wurtzite AlAs (P63mc), +1.5% biaxial strain in the (0001) plane; PBE+D2; V/N 23.0 Å^3/atom [measured: unstrained AlAs (F-43m): volume 22.67 Å³/atom (diffraction)]
tetragonal LiAg$_{3}$Cl$_{2}$Br$_{2}$ (P4mm, no. 99), -1% uniaxial strain along [100]; PET-OMAD-S (machine-learned potential); V/N 21.1 Å^3/atom
hexagonal Hf$_{3}$Cu$_{4}$As$_{2}$ (P$\bar{6}$2m, no. 189); PET-OMAD-S (machine-learned potential); V/N 15.1 Å^3/atom
trigonal AgInAu$_{2}$Sn (P3m1, no. 156), -2.4% biaxial strain in the (10-10) plane; PET-OMat-S (machine-learned potential); V/N 22.6 Å^3/atom
monoclinic Si$_{4}$GeC$_{2}$Sn (Pm, no. 6), +3% biaxial strain in the (100) plane; GFN1-xTB (tight binding); V/N 17.1 Å^3/atom
BaSr2Ta3O9 (P4/mmm); MACE-MPA-0 (machine-learned potential); V/N 13.6 Å^3/atom
B2 ScRu (Pm-3m), at 4 GPa; DFT (PBEsol); V/N 15.5 Å^3/atom [measured: ScRu (Pm-3m) at ambient pressure: volume 16.43 Å³/atom (diffraction)]
trigonal ZrGeSi$_{2}$O$_{8}$ (P3m1, no. 156); DFT (PBEsol); V/N 20.8 Å^3/atom
rhombohedral WTi$_{3}$C$_{4}$ (R$\bar{3}$m, no. 166), +0.8% biaxial strain in the (10-10) plane; PET-OMAD-S (machine-learned potential); V/N 10.0 Å^3/atom
orthorhombic Cu$_{2}$ZnSiS$_{4}$ (Pmn2$_{1}$, no. 31); DFT (PBEsol); V/N 17.7 Å^3/atom [measured: volume 18.26 Å³/atom (296 K, diffraction)]
Fe2Co2PtNi (P4/mmm); DFT (PBE); V/N 12.2 Å^3/atom
Ba4Zr3SnO12 (P4/mmm); DFT (PBE); V/N 15.0 Å^3/atom
δ′-LiAl$_{3}$, -0.75% uniaxial strain along [111]; DFT (LDA); V/N 15.6 Å^3/atom
rhombohedral Na$_{2}$SnWO$_{6}$ (R$\bar{3}$, no. 148), +1.5% biaxial strain in the (0001) plane; PET-OMAD-S (machine-learned potential); V/N 12.0 Å^3/atom
trigonal Zn$_{3}$SSe$_{2}$ (P3m1, no. 156); PET-MAD-S 1.6+D3(BJ) (machine-learned potential); V/N 21.3 Å^3/atom
Ti5C2N3 (C2/m), +1% biaxial strain in the (001) plane; DFT (PBEsol); V/N 9.7 Å^3/atom
orthorhombic Mg$_{10}$GaAs (Amm2, no. 38); DFT (PBEsol); V/N 21.1 Å^3/atom
orthorhombic SnSi$_{3}$CGe$_{3}$ (Amm2, no. 38), -1% uniaxial strain along [010]; PET-OMat-S (machine-learned potential); V/N 19.2 Å^3/atom
PbSnSSe (R3m), at 1 GPa; PET-OMAD-S (machine-learned potential); V/N 25.5 Å^3/atom
Cs2AuInBr6 (Fm-3m), at 1.5 GPa; DFT (PBE); V/N 33.8 Å^3/atom
tetragonal TiAgAl$_{2}$ (P4/mmm, no. 123), at 1.5 GPa; DFT (LDA); V/N 15.1 Å^3/atom
monoclinic Cd$_{7}$SSe$_{2}$Te$_{4}$ (Cm, no. 8), -0.8% biaxial strain in the (001) plane; DFT (PBE); V/N 32.5 Å^3/atom
HfZrNbN3 (Imm2), -1% uniaxial strain along [100]; DFT (PBE); V/N 11.5 Å^3/atom
hexagonal SnBi$_{5}$ (P$\bar{6}$2m, no. 189); MACE-MPA-0 (machine-learned potential); V/N 31.2 Å^3/atom
rhombohedral Li$_{2}$Mg$_{2}$CO (R3m, no. 160); DFT (PBEsol); V/N 11.3 Å^3/atom
Cd2SeTe (R3m), -2% biaxial strain in the (0001) plane; PET-MAD-S 1.6+D3(BJ) (machine-learned potential); V/N 30.7 Å^3/atom
rhombohedral In$_{2}$PBi (R3m, no. 160); DFT (PBEsol); V/N 31.0 Å^3/atom
cubic Ge$_{3}$N$_{4}$ (I$\bar{4}$3d, no. 220); PET-OMAD-S (machine-learned potential); V/N 11.3 Å^3/atom
rock-salt PbTe (Fm$\bar{3}$m, no. 225); DFT (PBEsol); V/N 33.2 Å^3/atom [measured: volume 29.18 Å³/atom (diffraction)]
orthorhombic B$_{5}$P$_{2}$As$_{2}$Sb (Imm2, no. 44); GFN1-xTB (tight binding); V/N 13.2 Å^3/atom
ZrSi5Ge6 (C2); SevenNet-l3i5 (machine-learned potential); V/N 22.9 Å^3/atom
TlSe-type TlInTe2 (I4/mcm); DFT (LDA); V/N 30.8 Å^3/atom [measured: volume 32.38 Å³/atom (diffraction)]